Computed values

When Hf5TiRh8In2 (space group P2/m) is calculated with PET-OMAD-S (machine-learned potential), the mean atomic volume is 16.5 A^3/atom.

We ran PET-OMat-S (machine-learned potential) on LiGe2 (space group R-3m) and found that its lowest optical-branch frequency at the BZ center (negative for an imaginary mode) is 174.1 1/cm.

When CuSrSeF (space group No. 129) (-1.5% biaxial strain parallel to (001)) is calculated with r²SCAN, the mean atomic volume is 17.9 A^3/atom. Experiment gives unstrained CuSrSeF (P4/nmm) a volume of 18.25 Å³/atom (diffraction).

When Cd6S2SeTe3 (space group No. 156) is calculated with HSE06, the theoretical bandgap energy is 0.86 eV.

We ran HSE06 on PtMg2Sr (space group No. 63) and found that its N(E) within ~0.2 eV of EF is 0.424 states/eV per atom.

When Hg2CdS3 (space group No. 9) is calculated with SevenNet-0 (machine-learned potential) (remark: without LO-TO splitting), the highest phonon wavenumber at q = 0 (without LO–TO splitting) is 271 1/cm.

When InPdPt2Mg4 (space group No. 166) is calculated with PBEsol, the ΔHf is -0.61 eV atom⁻¹.

When ZnCaO2 (space group No. 59) is calculated with PBEsol, the a is 3.173 Å, the length of lattice vector b is 4.650 Å, the c-axis lattice parameter is 6.281 Å, the mass per unit volume is 4.926 g/cm3, the average nearest-neighbor distance ⟨dNN⟩ is 2.167 Å and the smallest first-neighbour distance of zinc is 2.097 Å.

When RuWO5 (space group Amm2) is calculated with PBEsol+DMFT, the largest persistent d-electron local moment in the paramagnet is 0.192 μ_B, the max. instantaneous d moment is 1.546 μ_B and the quasiparticle mass enhancement is 1.193.

When PdAu2Ta (space group No. 59) is calculated with r²SCAN (remark: doubtful: two programs disagree under PBEsol), the real refractive index (589 nm) is 3.716.

When Al2Ir2FeMnTi2 (space group No. 115) is calculated with rVV10 (remark: without LO-TO splitting), the highest phonon wavenumber at q = 0 (without LO–TO splitting) is 378 1/cm.

When C8H6BrN3O2 (space group No. 2) (1 GPa) is calculated with r2SCAN0, the theoretical min. direct gap is 4.834 eV.

We ran PBEsol+DMFT on TiSe (titanium(II) selenide) (space group No. 187) (using the ZrSe cell parameters) and found that its largest persistent d-electron local moment in the paramagnet is 0.145 μ_B, its max. instantaneous d moment is 1.646 μ_B and its quasiparticle mass enhancement is 1.316.

We ran HSE06+D3(BJ) on 3R-NbS2 (space group R3m) and found that its bulk modulus B0 is 65 GPa. Experiment gives NbS2 (R3m) a bulk modulus of 57 GPa (3-layer polytype, powder X-ray diffraction in a diamond anvil cell to 14 GPa).

We ran optB88-vdW on NiCa2O4 (space group No. 227) (using the Sr2NiO4 cell parameters) and found that its largest local magnetic moment (spin contribution) is 1.940 μ_B.

When CoOsZr2 (space group No. 166) (+3% biaxial strain parallel to (110)) is calculated with HISS (remark: not the ground state), the theoretical bandgap energy is 0.00 eV.